We ran vdW-DF-cx on a neutral lithium-on-silver antisite defect in Li3Ag (space group Fm-3m) (periodic cell with 32 atoms) and found that its density of states within about 0.4 eV of the Fermi level is 0.382 states/eV per atom.

We ran PBEsol on BaMn2Sb2 (space group I4/mmm) (remark: not the ground state) and found that its lattice constant a is 4.441 Å and its lattice constant c is 12.53 Å. Experiment gives it a = 4.39, c = 14.28 Å (single crystal, 6 K, single-crystal neutron diffraction).

We ran r2SCAN0 on ordered SnS1.25Se0.75 (space group Pm) and found that its calculated widest gap near the Fermi level is 2.349 eV and its calculated gap between filled and empty levels is 2.349 eV. In the lab, SnS1.25Se0.75 (alloy, P-3m1) shows an optical gap of 1.71 eV (300 K, piezoreflectance).

We ran LDA on the (001) surface plane of rock-salt InN (space group Fm-3m) (film thickness 14.0 Å) (remark: doubtful) and found that its density of states within about 0.2 eV of the Fermi level is 0.080 states/eV per atom.

When CoAu3 (space group Pm-3m) is calculated with PBEsol (remark: not the ground state; doubtful), the density of states within about 0.4 eV of the Fermi level is 1.293 states/eV per atom and the spin polarisation near the Fermi level is -75.38 %.

When IrCuAl4 (space group I422) is calculated with PBE, the lattice constant a is 6.075 Å, the lattice constant c is 5.008 Å, the density is 6.535 g/cm³, the mean distance to the nearest neighbour is 2.569 Å and the shortest distance between two atoms is 2.504 Å.

When 2H-CuInO2 is calculated with LDA, the calculated band gap is 0.23 eV.

We ran WC on Pd (space group Fm-3m) and found that its density of states within about 0.2 eV of the Fermi level is 2.114 states/eV per atom and its mean Fermi velocity is 2.976 10⁵ m/s.

We ran r2SCAN on RuIrCo3 (space group I4mm) and found that its density of states within about 0.2 eV of the Fermi level is 1.021 states/eV per atom, its spin polarisation near the Fermi level is -41.51 % and its largest spin moment on one atom is 1.936 μB.

We ran r2SCAN on a neutral niobium vacancy defect in orthorhombic perovskite KNbO3 (periodic cell with 30 atoms) and found that its mean outward shift of the defect site's first shell of neighbours is -0.235 Å and its largest shift of a host atom is 1.547 Å.

We ran PBE on a neutral Nb-on-Lu antisite (site 2 of 2) in Lu2TaNbO8 (space group P2) (24-atom cell, from the pure elements) (remark: doubtful: it includes the strain energy of another functional's geometry) and found that its formation energy is 4.77 eV.

When a sheet of monoclinic GaTe (1 layer thick) is calculated with GLLB-SC, the hole mass (harmonic mean over directions) is 0.363 m_e.

When Nb3Au (space group Fm-3m) is calculated with r2SCAN (remark: doubtful: it includes the strain energy of another functional's geometry), the energy of mixing from Nb and Au in the Im-3m structure is 47.61 meV/atom.

When indium substituting for antimony in A15 Ti3Sb (substituted fraction x = 1/8) is calculated with SCAN (remark: doubtful: it includes the strain energy of another functional's geometry), the substitution energy is 0.88 eV.

We ran PBEsol+D3 on arsenic substituting for oxygen in sinoite (Si2N2O) (substituted fraction x = 1/6) and found that its net spin moment of the cell is 1 μB and its largest spin moment on one atom is 0.300 μB.

We ran SevenNet-0 (machine-learned potential) on oxygen substituting for nitrogen (next to 3 Hf and 3 Ti) in ordered Hf0.25Ti0.75N (space group R-3m) (substituted fraction x = 1/16) and found that its substitution energy is -1.29 eV.

When Ba4Zr2HfPbO12 (space group I4/mmm) is calculated with r2SCAN, the volume is 15.0 Å³/atom.

We ran PBEsol on the (001) surface plane of WGe (space group P2_13) (film thickness 5.0 Å) (remark: doubtful: it includes the strain energy of another functional's geometry) and found that its surface energy is 1.73 J/m2.

When the (110) surface plane of CsCl-type TlI (film thickness 14.9 Å) is calculated with HSE06@PBE, the calculated band gap is 2.36 eV. In the lab, bulk TlI (Cmcm) shows a band gap of 2.79 eV.

When MgIn2SnN4 (space group Pm) is calculated with PBEsol (remark: doubtful: the gap is so narrow that the bands may be crossed or inverted), the calculated band gap is 0.10 eV.

When K2WBr3Cl3 (space group Fmm2) is calculated with PBEsol (remark: doubtful: it includes the strain energy of another functional's geometry), the formation energy is -1.25 eV/atom.

When HfTe2 (space group P-3m1) is calculated with LDA, the volume is 27.4 Å³/atom.

We ran rSCAN on the (11-20) surface of AlBN2 (space group R3m) (7.1 Å film) and found that its calculated smallest direct gap is 2.735 eV.

We ran PBE on Zr4TiC5 (space group C2/m) and found that its formation energy is -0.88 eV/atom.

When the (110) surface plane of PdSe2 (space group Pa-3) (film thickness 4.4 Å) is calculated with PBE, the surface energy is 0.51 J/m2.

We ran PBEsol on the (110) surface plane of CsCl-type GdCd (film thickness 5.3 Å) and found that its surface energy is 1.02 J/m2.

When a sheet of PbBr2 (space group R-3m) (2 ML) is calculated with HSE06@PBE, the calculated smallest direct gap is 3.618 eV. In the lab, bulk PbBr2 (Pnma) shows a band gap of 4.1 eV (8 K, two-photon excitation spectroscopy).

When the (001) surface plane of Ni (space group Fm-3m) (film thickness 5.2 Å) is calculated with PW91, the density of states within about 0.2 eV of the Fermi level is 1.585 states/eV per atom, the spin polarisation near the Fermi level is -76.96 % and the largest spin moment on one atom is 0.764 μB.

When the (111) surface plane of fcc Cu (film thickness 6.2 Å) is calculated with r2SCAN, the work function is 4.79 eV. As measured, the (111) surface of Cu (Fm-3m) has a work function of 4.89 eV (fcc, single crystal, (111) face).

When the (0001) surface plane of GaP (space group R-3m) (film thickness 6.4 Å) is calculated with PBE+D3, the surface energy is 1.09 J/m2. When GaP (zinc-blende, F-43m) is measured, the surface energy is 1.9 J/m² ((110) face).

When the (110) surface plane of ZnTe (space group F-43m) (film thickness 13.0 Å) is calculated with PET-OMAD-S (machine-learned potential), the surface energy is 0.32 J/m2. Experiment gives it a surface energy of 0.56 J/m² ((110) face, fracture energy, fracture experiments).

We ran LDA on the (10-10) surface plane of Sc2AlN3 (space group P-3m1) (film thickness 5.4 Å) (remark: doubtful: it includes the strain energy of another functional's geometry) and found that its surface energy is 2.76 J/m2.